Computed values

When LaTe (Fm-3m) is measured, the volume is 33.11 Å³/atom (diffraction). r2SCAN predicts that rock-salt lanthanum monotelluride in Fm-3m has an atomic volume of 34.2 Å3/atom. CHGNet 0.3.0 (machine-learned potential) predicts that Fe3Au3O8 (iron gold oxide) in R32 ((0001)-plane biaxial strain: -1%) has an atomic volume of 13.2 Å3/atom. In experiments on NiSi2 (Fm-3m), the volume is 13.17 Å³/atom (diffraction). AM05 predicts that nickel disilicide in Fm-3m has an atomic volume of 13.0 Å3/atom. PET-OMAD-S (machine-learned potential) predicts that Si2CGe in R3m has an atomic volume of 15.0 Å3/atom. r2SCAN predicts that CoPt2NiGe4 (cobalt platinum nickel germanide) in Pm (uniaxial strain ∥ [100]: -0.8%) has an atomic volume of 14.7 Å3/atom. Experiment gives CeO2 (Fm-3m) a volume of 13.20 Å³/atom (diffraction). PBEsol gives ceria (cerium dioxide) an atomic volume of 13.2 Å3/atom. In experiments on TaN (P-62m), the volume is 11.34 Å³/atom (diffraction). optB86b-vdW predicts that epsilon-tantalum mononitride in P-62m has an atomic volume of 11.4 Å3/atom. PBE predicts that Cu2NiO3 (copper nickel oxide) in P42/mmc (uniaxial strain ∥ [110]: +1.2%) has an atomic volume of 10.9 Å3/atom.